Calculated properties

Q: What does PBE0 give for 1T-chromium ditelluride (space group P3̄m1, no. 164)?
A: The lattice parameter a is 3.876 Å and the c is 6.090 Å.
When it is measured, a = 3.79, c = 6.1 Å (1T, quoted from earlier experiment).

Q: What does r2SCAN+rVV10 give for double perovskite Sr₂CaWO₆ (space group P2₁/c, no. 14)?
A: The lattice parameter a is 5.744 Å, the b-axis lattice constant is 5.851 Å, the c is 9.994 Å and the lattice parameter β is 125.24 deg.
When it is measured, a = 5.77, b = 5.854 Å (powder X-ray diffraction, on the paper's own axes).

Q: What does DFT-PBE give for 2H-zinc sulphide?
A: The formation energy per atom is -0.8 eV atom⁻¹.
Experiment gives ZnS (β, F-43m) a formation enthalpy of -203 kJ/mol.

Q: What does DFT-PBE give for thorium oxysulfide (space group P4/nmm, no. 129)?
A: The atomic volume is 18 Å³/atom.
In experiments on it, the volume is 17.62 Å³/atom (100 K, diffraction).

Task: estimate the PBE0 result for cubic europium(II) fluoride (remark: without LO-TO splitting).
Answer: top zone-centre optical mode 277 1/cm

Q: What does revTPSS give for nickel orthotellurate (space group R3, no. 146)?
A: The formation energy per atom is -0.9 eV atom⁻¹.
Measurements on it find a formation enthalpy of -1265 kJ/mol (powder, 298 K, transpiration vapour pressure).

Task: estimate the r2SCAN+rVV10 result for gallium arsenide.
Answer: lattice parameter a 5.646 Å
As measured, GaAs (F-43m) has a = 5.653 Å (cubic).

Q: What does BEEF-vdW give for Li₂MoO₃(TeO₃) (space group P2₁/c, no. 14)?
A: The theoretical Eg^dir is 3.08 eV.

Task: estimate the HSEsol result for B2 HfCo (space group Pm-3m).
Answer: atomic volume 16 Å³/atom
Measurements on it find a volume of 15.84 Å³/atom (diffraction).

Q: What does SCAN give for PtHg (space group P4/mmm, no. 123)?
A: The formation energy per atom is 0.1 eV atom⁻¹.

Q: What does optB86b-vdW give for α-gadolinium?
A: The bulk modulus B0 is 37 GPa.
Experiment gives it a bulk modulus of 38.32 GPa (hcp, 293 K).

Task: estimate the vdW-DF2 result for orthorhombic ZnSb (space group Pbca).
Answer: theoretical bandgap energy 0.0 eV
As measured, ZnSb (Pbca) has a band gap of 0.5 eV (orthorhombic, indirect).

Task: estimate the r2SCANh result for α-lithium orthoborate.
Answer: static dielectric constant κ 7
In experiments on it, the static permittivity is 5 (ceramic, microwave frequency).

Task: estimate the DFT-PBE result for hexagonal perovskite Ba₃MgSb₂O₉.
Answer: lattice parameter a 5.913 Å and c 14.639 Å
Measurements on it find a = 5.844, c = 14.409 Å (diffraction).

Q: What does PET-OMAD, Reuss's bound at 300 K, on a structure that the potential relaxed and DFT didn't give for rock-salt SrSe (space group Fm-3m)?
A: The bulk modulus B0 is 41 GPa.
Experiment gives it a bulk modulus of 43 GPa (rock-salt).

Task: estimate the rev-vdW-DF2 result for natalyite (NaVSi₂O₆).
Answer: spin moment at the V site 1.48 μB

Task: estimate the CAM-B3LYP result for Tl₂TeBr₆ (space group P4/mnc, no. 128) (on the r2SCAN+rVV10 structure).
Answer: theoretical bandgap energy 5.0 eV
In experiments on it, the optical gap is 2.06 eV (optical).

Q: What does vdW-DF-cx give for K₂PdSe₁₀ (space group Pbam, no. 55)?
A: The lattice parameter a is 8.192 Å, the b-axis lattice constant is 16.273 Å and the c is 10.985 Å.

Q: What does rev-vdW-DF2 give for Ta₄AlC₃ MAX phase?
A: The bulk modulus B0 is 242 GPa.
When Ta4AlC3 (P63/mmc) is measured, the bulk modulus is 260 GPa.

Q: What does r2SCAN0 give for alpha-germanium monosulfide?
A: The static dielectric constant κ is 13.
Experiment gives it a static permittivity of 25.1 (along c).

Task: estimate the r2SCANh result for cubanite (CuFe2S3) (space group Pnma).
Answer: atomic volume 19 Å³/atom
Measurements on it find a volume of 18.68 Å³/atom (diffraction).

Task: estimate the DFT-PBE result for double perovskite Ca₂AlNbO₆.
Answer: clamped-ion dielectric permittivity ε(∞) 4.59

Q: What does DFT-PBE give for orthorhombic PdS2 (space group Pbca)?
A: The formation energy per atom is -0.3 eV atom⁻¹.
Measurements on it find a formation enthalpy of -78 kJ/mol (give or take 0.044, at 298 K).

Q: What does r2SCAN+D3 give for chromium tetraphosphide (space group C2/c, no. 15)?
A: The formation energy per atom is -0.3 eV atom⁻¹.